DFT results

crystal  space group  case  expt.  functional  remark  result
portlandite slaked lime  -  -  a = 3.593, c = 4.909 Å (portlandite (CdI2 type), 299 K, X-ray diffraction)  r2SCANh  -  lattice parameter a 3.579 Å; cell parameter along the c axis 4.846 Å
orthorhombic Os2Si3 (osmium sesquisilicide)  Pbcn  -  formation enthalpy -49.5 kcal/mol (298 K)  revPBE+D3  -  formation energy -0.57 eV per atom
double perovskite strontium aluminum niobate  -  -  -  HSE06 hybrid DFT  -  formation energy -3.10 eV per atom
monoclinic Ba3V4O13  C2/c  -  volume 16.68 Å³/atom (diffraction)  r2SCAN0  -  mean atomic volume 16.7 Å³ per atom
Cr2N  P-31m  -  -  r2SCAN meta-GGA  in its own antiferromagnetic order  total magnetic moment per atom 0.00 μB per atom
cubic Ag2MoO4 (silver molybdate)  Fd-3m  using the r²SCAN-relaxed structure  optical gap 3.38 eV (the highest of five samples, the lowest being 3.30 eV, at an unstated temperature, by diffuse reflectance, on a powder)  HSE06 with spin-orbit coupling  -  computed VBM–CBM gap 3.51 eV
monoclinic K4Ge(P2S6)2  C2/c  -  -  HSEsol  -  lattice parameter a 12.169 Å; cell length b 7.903 Å; cell parameter along the c axis 23.167 Å; lattice angle β 100.48 deg
hexagonal Y5Sn3  P6_3/mcm  -  a = 8.902, c = 6.536 Å (diffraction)  DFT (PBEsol)  -  lattice parameter a 8.866 Å; cell parameter along the c axis 6.479 Å
α-Li2IrO3  C2/m  -  -  HSE06 hybrid DFT  the highest of several in any direction  Γ-point LO phonon wavenumber 679 cm^-1
PbF2  Fm-3m  -  shear modulus 22.43 GPa (fluorite, single crystal, 298 K, Hill average of single-crystal constants, resonance), Young's modulus 60.6 GPa (β), Poisson's ratio 0.333 (fluorite, 300 K, Hill average of single-crystal elastic constants, ultrasonic pulse), C11 88.8 GPa (cubic, single crystal, 300 K), C12 47.2 GPa (fluorite, single crystal)  revTPSS  -  G (polycrystalline average) 24.0 GPa; isotropic Young's modulus 64.8 GPa; aggregate Poisson's ratio 0.350; elastic stiffness coefficient c11 108 GPa; elastic stiffness coefficient c12 54.3 GPa; elastic stiffness coefficient c13 54.3 GPa
orthorhombic Ba2InSbSe5  Cmc2_1  -  volume 29.56 Å³/atom (153 K, diffraction)  PBE+D3  -  mean atomic volume 29.5 Å³ per atom
rutile manganese(II) fluoride  -  -  -  HSEsol  -  low-frequency dielectric constant 7.4
cubic Na2Te (sodium telluride)  Fm-3m  -  volume 32.60 Å³/atom (diffraction)  DFT (PBE)  -  mean atomic volume 32.9 Å³ per atom
orthorhombic ZrPd  Cmcm  -  -  r2SCAN-L  -  lattice parameter a 3.381 Å; cell length b 10.418 Å; cell parameter along the c axis 4.370 Å
Mn3Si  Fm-3m  -  formation enthalpy -114 kJ/mol (298 K)  BEEF-vdW, with its ensemble's spread  -  formation energy -0.34 eV per atom
cubic nickel(II) oxide  -  -  volume 9.11 Å³/atom (diffraction)  HSEsol  -  mean atomic volume 8.8 Å³ per atom